zinc-blende AlP (F-43m), +1.6% biaxial strain in the (110) plane by DFT (PBEsol) -> density 2.300 g/cm³, mean distance to the nearest neighbour 2.378 Å, shortest distance from P to its first shell of neighbours 2.378 Å, longest distance from P to its first shell of neighbours 2.395 Å, strain normal to the (110) plane -0.985 % [observed: unstrained AlP (F-43m): density 2.42 g/cm³]
YMgGe (P6_3/mmc) by r2SCAN meta-GGA -> density 4.772 g/cm³, mean distance to the nearest neighbour 2.840 Å, lattice constant a 4.616 Å, lattice constant c 7.010 Å, mean distance from the Mg site to its 3 nearest neighbours 2.665 Å
Ta3Al5 (P4/mmm) by DFT (PBEsol) -> density 8.775 g/cm³, mean distance to the nearest neighbour 2.786 Å, lattice constant a 3.939 Å, lattice constant c 8.264 Å, mean distance from the Ta site to its 12 nearest neighbours 2.831 Å
Sc2BAlN4 (R3m) by DFT (PBEsol) -> density 4.239 g/cm³, mean distance to the nearest neighbour 2.051 Å, lattice constant a 2.951 Å, lattice constant c 28.63 Å, mean distance from the B site to its 6 nearest neighbours 1.959 Å
hexagonal zinc sulfide by DFT (PBEsol) -> density 4.204 g/cm³, mean distance to the nearest neighbour 2.320 Å, lattice constant a 3.783 Å, lattice constant c 6.211 Å, mean distance from the Zn site to its 4 nearest neighbours 2.321 Å [observed: density 4.09 g/cm³ (wurtzite 2H, X-ray density), a = 3.814, c = 6.258 Å (wurtzite, 298 K)]
Hf2TiCN2 (P3m1) by DFT (PBEsol) -> density 11.18 g/cm³, mean distance to the nearest neighbour 2.201 Å, lattice constant a 3.158 Å, lattice constant c 7.649 Å, mean distance from the Ti site to its 6 nearest neighbours 2.192 Å
CaAl2Si2-type BaMg2As2 (P-3m1) by DFT (PBEsol) -> density 4.211 g/cm³, mean distance to the nearest neighbour 2.824 Å, lattice constant a 4.466 Å, lattice constant c 7.665 Å, mean distance from the Mg site to its 4 nearest neighbours 2.705 Å
C15 ZrMo2 (Fd-3m), +2.4% (001) biaxial strain by DFT (PBEsol) -> density 8.643 g/cm³, mean distance to the nearest neighbour 2.793 Å, shortest distance from Mo to its first shell of neighbours 2.658 Å, longest distance from Mo to its first shell of neighbours 2.726 Å, strain normal to the (001) plane -2.813 % [observed: unstrained ZrMo2 (C15 Laves, Fd-3m): density 8605 kg/m³ (polycrystal, theoretical density from lattice constant, XRD)]
rock-salt NbC (Fm-3m), -1.2% uniaxial strain along [110] by DFT (PBEsol) -> density 7.957 g/cm³, mean distance to the nearest neighbour 2.217 Å, shortest distance from C to its first shell of neighbours 2.217 Å, longest distance from C to its first shell of neighbours 2.228 Å, mean transverse strain 0.299 % [observed: unstrained NbC (fcc, Fm-3m): density 7.84 g/cm³ (from lattice parameter)]
In2BP2As (I-4m2) by DFT (PBEsol) -> density 5.013 g/cm³, mean distance to the nearest neighbour 2.332 Å, lattice constant a 3.791 Å, lattice constant c 17.39 Å, mean distance from the B site to its 4 nearest neighbours 2.144 Å
Mg4NiAg3Sb4 (P-43m) by DFT (PBEsol) -> density 6.265 g/cm³, mean distance to the nearest neighbour 2.675 Å, lattice constant a 6.351 Å, mean distance from Ni to its 8 nearest neighbours 2.642 Å, mean distance from Ag to its 8 nearest neighbours 2.788 Å
CsCl-type MgRh by DFT (PBEsol) -> density 7.213 g/cm³, mean distance to the nearest neighbour 2.669 Å, lattice constant a 3.082 Å, mean distance from the Mg site to its 8 nearest neighbours 2.669 Å [observed: a = 3.099 Å (X-ray powder diffraction)]
Ca2PdO3 (Immm) by DFT (PBEsol) -> density 5.020 g/cm³, mean distance to the nearest neighbour 2.072 Å, lattice constant a 3.271 Å, lattice constant b 3.898 Å, lattice constant c 12.17 Å, mean distance from the Ca site to its 7 nearest neighbours 2.479 Å
ZrCoP (F-43m) by DFT (PBEsol) -> density 6.708 g/cm³, mean distance to the nearest neighbour 2.442 Å, lattice constant a 5.639 Å, mean distance from the P site to its 4 nearest neighbours 2.442 Å
B1 barium telluride, uniaxially strained by +1.5% along [110] by DFT (PBEsol) -> density 5.216 g/cm³, mean distance to the nearest neighbour 3.472 Å, shortest distance from Ba to its first shell of neighbours 3.472 Å, longest distance from Ba to its first shell of neighbours 3.486 Å, mean transverse strain -0.476 % [observed: unstrained BaTe (Fm-3m): density 5.13 g/cm³ (298 K)]
niobium diphosphide (NbP2) (C2/m) by DFT (PBEsol) -> density 5.494 g/cm³, mean distance to the nearest neighbour 2.447 Å, lattice constant a 8.816 Å, lattice constant b 3.240 Å, lattice constant c 7.491 Å, β of the conventional cell 119.0 ° [observed: density 5.392 g/cm³ (X-ray)]